{"formula": "hexagonal Ga2S3", "sg": "P61", "case": "+2% equibiaxial strain in (11-20)", "observed": "unstrained Ga2S3 (Cc): density = 3.7 g/cm³; unstrained Ga2S3 (P61): a = 6.385, c = 18.04 Å (diffraction structure determination)", "xc": "GGA-PBEsol", "cell length a [angstrom]": 6.486, "cell parameter along the c axis [angstrom]": 18.38, "calculated density [g/cc]": 3.561, "perpendicular strain ε_⊥ along the (11-20) normal [%]": -1.068}
{"formula": "AlMo5", "sg": "Cmmm", "xc": "r²SCAN", "electronic density of states near the Fermi level (within about 0.2 eV) [states/eV per atom]": 0.574}
{"formula": "LiNaHgF6", "sg": "P312", "xc": "r²SCAN", "remark": "without LO-TO splitting", "highest optical phonon frequency at Γ [cm^-1]": 425}
{"formula": "Yb4Sb2O", "sg": "I4/mmm", "case": "fixed Eu4Sb2O cell", "xc": "GGA-PBEsol", "remark": "doubtful", "theoretical VBM–CBM gap [eV]": 0.00}
{"formula": "MgZn3Te4", "sg": "P-43m", "case": "+3% biaxial strain in the (110) plane, other dimensions held", "xc": "r²SCAN", "static relative permittivity": 10.6}
{"formula": "HfTiAg4Al2", "sg": "P-6m2", "xc": "r²SCAN", "E_form [eV atom⁻¹]": -0.01}
{"formula": "SrMgAgZn", "sg": "R3m", "xc": "r²SCAN", "cell volume per atom [Å3/atom]": 26.0}
{"formula": "AlGaNP", "sg": "P1", "case": "+1.5% uniaxial deformation along [100]", "xc": "PET-MAD-S 1.6 (machine-learned potential)", "frequency of the lowest Γ-point optical mode (negative values denote imaginary frequencies) [cm^-1]": 116.4}
{"formula": "Zr3Nb2TiN6", "sg": "P3m1", "xc": "MACE-MPA-0 (machine-learned potential)", "elastic modulus C44 [GPa]": 140.5, "VRH Poisson's ratio": 0.257, "aggregate compressional wave velocity V_P [km s⁻¹]": 8.275, "transverse sound velocity v_t of the polycrystalline aggregate [km s⁻¹]": 4.733, "elastic-constant Debye temperature T_D [K]": 698.7}
{"formula": "BSi2P", "sg": "I-42d", "xc": "GGA-PBEsol", "elastic modulus C33 [GPa]": 219.6, "elastic modulus C44 [GPa]": 116.4, "VRH Poisson's ratio": 0.190, "hardness (Vickers, empirical estimate) [GPa]": 14.60, "aggregate compressional wave velocity V_P [km s⁻¹]": 9.674, "transverse sound velocity v_t of the polycrystalline aggregate [km s⁻¹]": 5.988}
{"formula": "L12 AlCu3", "sg": "Pm-3m", "case": "pressure: 3 GPa", "xc": "GGA-PBEsol", "theoretical VBM–CBM gap [eV]": 0.00}
{"formula": "AgBC4N4", "sg": "P-43m", "case": "+2.25% uniaxial deformation along [111]", "xc": "GGA-PBEsol", "frequency of the lowest Γ-point optical mode (negative values denote imaginary frequencies) [cm^-1]": 53.21, "average high-frequency dielectric constant": 2.625, "orientationally averaged refractive index in the long-wavelength limit": 1.620, "optical birefringence (extraordinary minus ordinary)": 0.020}